compound  space group  case  method  remark  result  observed
Fe2Sr2OS2F2  I4/mmm, no. 139  +2% [100] uniaxial strain  PET-OMat-S (machine-learned potential)  -  volume 17.2 Å³ per atom  unstrained Fe2Sr2OS2F2 (I4/mmm): volume 16.32 Å³/atom (293 K, diffraction)
PdIr2  I4/mmm, no. 139  ε = -4.5% along [001], all other strain components zero  DFT (PBE)  -  mean distance to the nearest neighbour 2.661 Å; shortest distance from Ir to its first shell of neighbours 2.629 Å; longest distance from Ir to its first shell of neighbours 2.755 Å  -
SnZrCa2O6  P4/mmm, no. 123  -  DFT (r2SCAN)  -  mean electron mass 0.38 electron masses  -
Zr2Ti3N5  C2/m  +1% uniaxial strain along [001]  PET-OMAD-S (machine-learned potential)  -  volume 10.4 Å³ per atom  -
zinc-blende aluminum monophosphide  -  +0.8% [110] uniaxial strain  B3LYP  -  calculated smallest direct gap 4.612 eV  unstrained AlP (F-43m): smallest direct gap 3.6 eV (298 K)
dicobalt germanide  Pnma, no. 62  -  DFT (PBE)  -  lattice constant a 5.035 Å; lattice constant b 3.827 Å; lattice constant c 7.217 Å; density 9.098 g/cm³; mean distance to the nearest neighbour 2.372 Å  a = 5.02, b = 3.82, c = 7.26 Å (orthorhombic Co2Si-type, XRD, on the paper's own axes); Co2Ge (hexagonal, P63/mmc): density 8.91 g/cm³ (theoretical)
LiZnNbO4  P4122  -0.5% biaxial strain in the (100) plane  SevenNet-0 (machine-learned potential)  -  volume 11.5 Å³ per atom  unstrained LiZnNbO4 (P4122): volume 11.07 Å³/atom (293 K, diffraction)
Hf2CSi  Imm2, no. 44  -  DFT (r2SCAN)  -  energy of formation -0.34 eV per atom  -
Fe2CoPd  P4/mmm  -3% biaxial strain in the (001) plane  DFT (PBE)  -  net moment 1.89 μB per atom  -
BiLaPb2O6  P4/mmm, no. 123  -  SevenNet-0 (machine-learned potential)  -  lowest optical phonon at the zone centre (negative if imaginary) -181.0 cm⁻¹  -
Na2NbNO6  R32  at 2.5 GPa  DFT (PBEsol)  -  volume 13.1 Å³ per atom  -
AlNb4Te8  F-43m, no. 216  -  DFT (PBE)  -  lattice constant a 11.24 Å; density 6.638 g/cm³; mean distance to the nearest neighbour 2.700 Å  -
dilithium metasilicate  Cmc2_1, no. 36  under biaxial strain of -2.4% in the (001) plane  DFT (r2SCAN)  -  volume 9.4 Å³ per atom  unstrained Li2SiO3 (Cmc21): volume 9.83 Å³/atom (298 K, diffraction)
LuSc3O6  R3  -  DFT (r2SCAN)  -  calculated band gap 4.94 eV  -
Bi2ScLaO6  R3, no. 146  -  SevenNet-0+D3(BJ) (machine-learned potential)  doubtful: the cell is unstable against strain in DFT  shear modulus (Hill average) 21.99 GPa; Young's modulus (Hill average) 60.73 GPa; elastic constant C11 141.1 GPa; elastic constant C12 106.7 GPa; elastic constant C13 57.73 GPa; elastic constant C33 90.14 GPa  -
WNbTe4  P-6m2, no. 187  -  rVV10  -  density of states within about 0.2 eV of the Fermi level 0.581 states/eV per atom; shear modulus (Hill average) 23.40 GPa; Young's modulus (Hill average) 58.54 GPa; elastic constant C11 102.9 GPa; elastic constant C12 31.35 GPa; elastic constant C13 16.70 GPa  -